DFT results

* Bi2Cu4LiP in P4/mmm: PBEsol+D3 density of states within about 0.2 eV of the Fermi level 0.376 states/eV per atom
* AlNi12Pt3 in P4/mmm: PBE largest spin moment on one atom 0.760 μB
* In2AlGaMg2O8 in Pm, +3% uniaxial strain along [001]: SevenNet-l3i5 (machine-learned potential) energy relative to the unstrained cell 5.369 meV/atom, uniaxial stress, positive in tension 4.889 GPa
* Co5Fe8Ni3 in P2/m: MACE-MPA-0 (machine-learned potential) (remark: doubtful: it relaxed to a cell whose proportions differ from the given one's by over 8%) volume 11.7 Å³/atom
* Ga2PAs in R3m, on the lattice of In2PAs: PET-OMAD-S (machine-learned potential) lowest optical phonon at the zone centre (negative if imaginary) 77.55 cm⁻¹
* 4H-SiC in P63mc, started as P63mc: Vashishta (force field) bulk modulus 231 GPa [measured: bulk modulus = 220 GPa (4H, 300 K)]
* MoN2Ti in P3m1: r2SCAN (remark: doubtful: it includes the strain energy of another functional's geometry) formation energy -1.09 eV/atom
* LiNbO3 in C2/m: PBE energy relative to the R-3c structure 9.94 meV/atom
* SSeW, two-dimensional (2D) nanosheet: PBEsol (remark: doubtful) ionization potential 5.11 eV
* CoCu2Ni in P3m1: PBE formation energy 0.05 eV/atom
* Ba2O6SnTi in P4/mmm, -2% biaxial strain in the (110) plane: PBE volume 13.6 Å³/atom
* AlBiFe2O6 in R3, on the lattice of TiBiFe2O6: PBEsol magnetic moment 1.00 μB/atom
* ordered Ga0.125Al0.875N in Pmm2, +0.5% uniaxial strain along [001]: PBEsol lattice constant a 3.101 Å, lattice constant b 6.202 Å, lattice constant c 8.823 Å, density 3.627 g/cm³, mean distance to the nearest neighbour 1.897 Å, shortest distance from Ga to its first shell of neighbours 1.938 Å
* PdPtS2Se2, two-dimensional (2D) nanosheet, +1.6% biaxial strain in its plane: PBE ionization potential 5.43 eV
* zinc-blende BP in F-43m: LDA computed smallest direct gap 3.405 eV [measured: BP (F-43m): smallest direct gap = 4.25 eV (film, photo- and electroreflectance)]
* HfO6Pb2Zr in Fm-3m: SCAN computed smallest direct gap 2.739 eV
* GeO2 in I-4m2: HSEsol computed smallest direct gap 5.498 eV [measured: GeO2 (rutile, P42/mnm): band gap = 4.68 eV (10 K, optical absorption)]
* ordered Sn0.2Si0.8C in P3m1, -3.6% biaxial strain in the (0001) plane, other dimensions held: PBE computed band gap 0.22 eV
* Cu3Au-type Ag3Au: PBEsol (remark: doubtful) mean Fermi velocity 10.72 10⁵ m/s
* CsCl-type CuPd: rSCAN (remark: doubtful) density of states within about 0.2 eV of the Fermi level 0.566 states/eV per atom
* In3GaSe3S in P3m1, at 4 GPa: PBE+D3(BJ) lattice constant a 3.824 Å, lattice constant c 15.56 Å, density 5.756 g/cm³, mean distance to the nearest neighbour 2.543 Å, shortest distance from Se to its first shell of neighbours 2.477 Å, longest distance from Se to its first shell of neighbours 2.604 Å
* La2NiS6Zn in R-3, at 2 GPa: BLYP volume 21.2 Å³/atom
* N2TaV in P3m1, -1% uniaxial strain along [0001]: r2SCAN mean transverse strain 0.225 %
* O5SbTa in I4mm: PBE lowest optical phonon at the zone centre (negative if imaginary) -152.0 cm⁻¹